formula & space group & system & theory & remark & result & lab value \\
\hline
Al1 N1 & - & uniaxial [0001] strain of +2.4%, laterally clamped & SevenNet-0 (machine-learned potential) & - & energy relative to the unstrained structure 6.176 meV per atom; uniaxial stress σ (positive in tension) 7.744 GPa & - \\
Li2 Ni1 O8 W2 & P$\bar{1}$ & - & mBJ & - & magnetic moment per atom 0.15 μB/atom & - \\
FePtPdNi & Pmm2 & - & EAM (force field) & - & arithmetic mean of the Voigt and Reuss shear moduli 55.13 GPa; Young's modulus (Voigt–Reuss–Hill average) 150.1 GPa; ν (Hill average) 0.361; aggregate compressional wave velocity V$_{P}$ 4.367 km s⁻¹; polycrystalline shear wave velocity 2.034 km s⁻¹; elastic-constant Debye temperature T$_{D}$ 290.3 K & - \\
Mo1 P4 Ta1 W2 & Pmm2 & uniaxial [100] strain of +3%, laterally clamped & DFT (PBE) & - & density of states within about 0.2 eV of the Fermi energy 0.417 states/eV per atom; energy relative to the unstrained structure 13.33 meV per atom; uniaxial stress σ (positive in tension) 9.443 GPa & - \\
Fe5 Na8 O10 & Cm & - & r2SCAN meta-GGA & - & largest local magnetic moment (spin contribution) 3.600 μ_B & - \\
Ni2GeSi & Pmc21 & -1.5% biaxial strain in the (001) plane & DFT (PBEsol) & - & density of states within about 0.2 eV of the Fermi energy 0.263 states/eV per atom & - \\
B2NP & P3m1 & +2% biaxial strain in the (11-20) plane, other dimensions held & GFN1-xTB (tight binding) & without LO-TO splitting & maximum zone-center phonon frequency (no LO-TO splitting) 896 cm-1 & - \\
Ir & - & - & DFT (PBE) & - & elastic stiffness constant C$_{44}$ 270.3 GPa; ν (Hill average) 0.235; aggregate compressional wave velocity V$_{P}$ 5.497 km s⁻¹; polycrystalline shear wave velocity 3.233 km s⁻¹; elastic-constant Debye temperature T$_{D}$ 438.7 K & C44 270 GPa (0 K), Poisson's ratio 0.26, longitudinal speed of sound 5.444 km/s (298 K, quasi-isotropic), transverse speed of sound 3.14 km/s (cubic, 0 K), Debye temperature 420 K (calorimetric, limit T to 0 K) \\